DFT results

Within DFT (PBE), LuNi5 (P6/mmm, hexagonal) is found to have an atomic volume of 13.4 Å³ per atom. Experiment gives it a volume of 13.39 Å³/atom (diffraction).
Ge2SeTe (Cm, monoclinic) was studied in DFT (PBEsol), where its atomic volume equals 24.0 Å³ per atom.
Within DFT-LDA, ZrTe2 (P-3m1) (-1% biaxial strain in the (0001) plane) is found to have an atomic volume of 27.8 Å³ per atom.
AsRuO3 (R3m, rhombohedral) (+1.6% biaxial strain in the (0001) plane) was studied in PET-MAD-S 1.6 (machine-learned potential), where its atomic volume equals 13.5 Å³ per atom.
NbHfGa6 (C2/m, monoclinic) was studied in DFT (PBEsol), where its atomic volume equals 16.1 Å³ per atom.
Ge3Si13 (Cm, monoclinic) (+2% uniaxial strain along [100]) was studied in SevenNet-0 (machine-learned potential), where its atomic volume equals 21.1 Å³ per atom.
Within r2SCAN+D3(BJ), PAsO4 (Pnma) (-3% biaxial strain in the (100) plane) is found to have an atomic volume of 12.0 Å³ per atom. Measurements on unstrained PAsO4 (Pnma) find a volume of 12.71 Å³/atom (diffraction).
Within MACE-MPA-0 (machine-learned potential), InGa2AlO6 (Cm, monoclinic) (-2% uniaxial strain along [001]) is found to have an atomic volume of 11.4 Å³ per atom.
Within SevenNet-l3i5 (machine-learned potential), VNbN2 (P4/mmm, tetragonal) is found to have an atomic volume of 10.1 Å³ per atom.
rock-salt cadmium(II) telluride (Fm-3m, cubic) was studied in r2SCAN meta-GGA, where its atomic volume equals 27.9 Å³ per atom. In experiments on CdTe (F-43m), the volume is 34.01 Å³/atom (diffraction).
Within DFT (PBEsol), Ti2AlN (P63/mmc, hexagonal) (-3% biaxial strain in the (0001) plane) is found to have an atomic volume of 12.3 Å³ per atom.
ZrTiCo2Sb2 (P-4m2, tetragonal) was studied in DFT (PBEsol), where its atomic volume equals 17.4 Å³ per atom.
Within DFT (PBE), Ge3As4 (Fd-3m, cubic) is found to have an atomic volume of 23.1 Å³ per atom.
Within GFN1-xTB (tight binding), hcp Sn (P63/mmc) (at 1.5 GPa) is found to have an atomic volume of 19.9 Å³ per atom. In experiments on Sn (I41/amd) at ambient pressure, the volume is 27.06 Å³/atom (298 K, diffraction).
Within DFT-LDA, HfSiO4 (hafnium(IV) silicate) (I-4m2, tetragonal) (-1.5% biaxial strain in the (001) plane) is found to have an atomic volume of 10.8 Å³ per atom. In the lab, unstrained HfSiO4 (I41/amd) shows a volume of 10.73 Å³/atom (diffraction).
DyTlSeTe (R3m, rhombohedral) was studied in DFT (PBE), where its atomic volume equals 32.4 Å³ per atom.
InGa3Al2N6 (P3m1) (+2.4% biaxial strain in the (0001) plane) was studied in DFT (PBE), where its atomic volume equals 12.5 Å³ per atom.
LaPt2Si (R-3m, rhombohedral) (+2% uniaxial strain along [11-20]) was studied in BLYP, where its atomic volume equals 21.9 Å³ per atom.
Sn3S2Se (Immm, orthorhombic) was studied in PET-OMat-S (machine-learned potential), where its atomic volume equals 25.9 Å³ per atom.
PbB2SnO6 (R-3, rhombohedral) was studied in PW91, where its atomic volume equals 12.4 Å³ per atom.
Within rev-vdW-DF2, MoSeTe (P-6m2, hexagonal) is found to have an atomic volume of 23.0 Å³ per atom.
TiSi2O6 (C2, monoclinic) (+0.8% uniaxial strain along [010]) was studied in PET-MAD-S 1.6 (machine-learned potential), where its atomic volume equals 14.6 Å³ per atom.
TiSiC2 (P3m1) was studied in DFT (PBEsol), where its atomic volume equals 11.1 Å³ per atom.
Within Tersoff (force field), Ge2Si3 (R3m, rhombohedral) (+1% biaxial strain in the (0001) plane) is found to have an atomic volume of 21.3 Å³ per atom.
Within r2SCAN meta-GGA, Cs2AgBiBr6 (caesium silver bismuth bromide) (Fm-3m, cubic) is found to have an atomic volume of 36.4 Å³ per atom.
Hf2GeSiO8 (I-4m2, tetragonal) was studied in DFT (PBEsol), where its atomic volume equals 11.2 Å³ per atom.
Within MACE-MPA-0+D3(BJ) (machine-learned potential), GaAl6P7 (R3m, rhombohedral) (+1% uniaxial strain along [1-100]) is found to have an atomic volume of 20.2 Å³ per atom.
Within DFT (PBE), InAl3P4 (R3m, rhombohedral) (-0.75% biaxial strain in the (10-10) plane) is found to have an atomic volume of 21.9 Å³ per atom.
Within PBE+D3(BJ), NbSn2S4Se2 (P3m1, trigonal) is found to have an atomic volume of 22.0 Å³ per atom.
In4P3As (Amm2, orthorhombic) was studied in PET-OMAD-S (machine-learned potential), where its atomic volume equals 26.1 Å³ per atom.
Within PBE+SOC, Li2O (dilithium oxide) (Pn-3m, cubic) is found to have an atomic volume of 12.5 Å³ per atom. Measurements on Li2O (Fm-3m) find a volume of 8.23 Å³/atom (diffraction).
Within SCAN, LiLaO2 (C2/m, monoclinic) is found to have an atomic volume of 17.7 Å³ per atom.